Computed values

When the (110) surface of Fe2PtPd (Pmmm) (8.7 Å film) is calculated with PBEsol, the total magnetic moment per atom is 1.69 μ_B/atom.

We ran PBE on Br4Cl4Li6V (I4/mmm) and found that its total magnetic moment per atom is 0.20 μ_B/atom.

When AlCMn3 (Pm-3m) is calculated with PBE, the total magnetic moment per atom is 0.77 μ_B/atom. In the lab, it shows a net moment of 0.72 μB/atom (extrapolated to 0 K, from the saturation magnetisation, on an induction-melted alloy).

We ran PBEsol on the (010) surface of beta-BFe (Pnma) (8.8 Å film) and found that its total magnetic moment per atom is 0.59 μ_B/atom.

When the (11-20) surface of IrNi3 (R-3m) (6.5 Å film) is calculated with optB88-vdW, the total magnetic moment per atom is 0.55 μ_B/atom.

We ran HSE06 on Co3Se4 (C2/m) and found that its total magnetic moment per atom is 0.17 μ_B/atom.

When face-centered cubic Ni is calculated with AM05, the total magnetic moment per atom is 0.63 μ_B/atom. In the lab, Ni (Fm-3m) shows a saturation moment per atom of 0.616 μB (fcc, ground state, T = 0).

When Ba3EuO4 (Pm-3m) is calculated with PBE, the total magnetic moment per atom is 0.87 μ_B/atom.

When the (110) surface of rock-salt MnO (7.9 Å film) is calculated with PBE (remark: not the ground state), the total magnetic moment per atom is 2.37 μ_B/atom.

When the (100) surface of Fe6Mn (C2/m) (8.7 Å film) is calculated with r2SCAN, the total magnetic moment per atom is 2.43 μ_B/atom.

When the (11-20) surface of AuCrS2 (R-3m) (7.1 Å film) is calculated with r2SCAN, the total magnetic moment per atom is 0.75 μ_B/atom.

When the (110) surface of B2 CoFe (Pm-3m) (7.9 Å film) is calculated with PBEsol, the total magnetic moment per atom is 2.25 μ_B/atom.

When CoCu2Ni2 (I4/mmm) is calculated with optB88-vdW, the total magnetic moment per atom is 0.51 μ_B/atom.

We ran WC on the (111) surface of L12 Fe3Pd (8.6 Å film) and found that its total magnetic moment per atom is 2.19 μ_B/atom.

When the (010) surface of Na2CuF4 (P21/c) (4.6 Å film) is calculated with PBE+D4, the total magnetic moment per atom is 0.14 μ_B/atom.

We ran vdW-DF-cx on CoH4Ni3 (Pm-3m) and found that its total magnetic moment per atom is 0.10 μ_B/atom.